Computed values

With r2SCAN shifted to the HSE06 gap, we obtain for K₂(HCO₃)F·H₂O in P2₁/m, No. 11 an optical absorption edge at 1 μm⁻¹ (direct transitions only) of 7.77 eV, a theoretical offset of the absorption onset above the band gap of 0.95 eV, an optical absorption edge at 10 μm⁻¹ (direct transitions only) of 8.64 eV, a linear absorption coefficient (direct transitions, 589 nm) of 0.00 per μm and a limiting efficiency of a 0.5-micrometre-thick solar cell based on the direct absorption spectrum of 0.0 %.

With r²SCAN, we obtain for Sr₂NiAu in Amm2, No. 38 a shear modulus G of 20.4 GPa, a Young's modulus of 51.9 GPa, a ν of 0.27, a theoretical density of 6.46 g/cm3, a hydrostatic bulk modulus of 38.2 GPa and a universal anisotropy index A^U of 0.24.

Calculations on ScV₂Al₂₀ in Fd-3m, No. 227 with r²SCAN yield a mean atomic volume of 16.0 Å^3/atom. As measured, it has a volume of 16.56 Å³/atom (diffraction).

Calculations on L21 Rh₂HfIn with r²SCAN yield a theoretical density of 12.4 g/cm3.

With r²SCAN, we obtain for LaAgZnGe₂ in I-4m2, No. 119 a dNN(Ge–Ge) of 2.50 Å, an Ag–Ge nearest-neighbor distance of 2.62 Å, a Zn–Ge nearest-neighbor distance of 2.62 Å and a La–Ge nearest-neighbor distance of 3.31 Å.

Calculations on CuInZrTe₂Se in Cmcm, No. 63 with r2SCAN+rVV10 yield an orbital-resolved DOS at EF for Se 4p (eV⁻¹ per Se atom) of 0.004.

Calculations on La₃Al₂Ge₂ in Immm, No. 71 with r²SCAN yield a plasma frequency of 2.12 eV, a root mean square (RMS) electron velocity on the Fermi surface of 3.40 ×10⁵ m/s, a bulk resistivity × electron mean free path of 41.3 ×10⁻¹⁶ Ω m², a plasma frequency along the direction where it is lowest of 0.80 eV, a maximum Drude plasma frequency of 3.20 eV and a figure of merit ρλ along the optimal transport axis of 20.0 ×10⁻¹⁶ Ω m².

With r2SCAN+rVV10, we obtain for PaO₂Br in Cmcm, No. 63 a hole DOS mass mdh of 2.4 m0, an effective density of states in the valence band at 300 K of 9.5e+19 cm⁻³ and an energy offset between the first and second valence bands of 0.01 eV.